With PET-OMat-S (machine-learned potential), we obtain for natrite (Na₂CO₃) (+1% uniaxial strain along [001]) a volume per atom of 12.1 Å³ per atom. In the lab, unstrained Na2CO3 (C2/m) shows a volume of 11.52 Å³/atom (diffraction).

With GFN1-xTB (tight binding), we obtain for ZrTi₃O₈ (space group #21) (-2.4% biaxial strain in the (100) plane) a ΔE vs. the undeformed cell of 7.769 meV per atom and an average in-plane stress (tensile positive) of -4.895 GPa.

With HSE06@PBE, we obtain for MgSiSb₂ (space group #33) a calculated direct band gap of 1.466 eV.

Calculations on Eu₄PdZn₁₂ (space group #229) with PBE+U yield a magnetic moment of 1.74 Bohr magnetons per atom.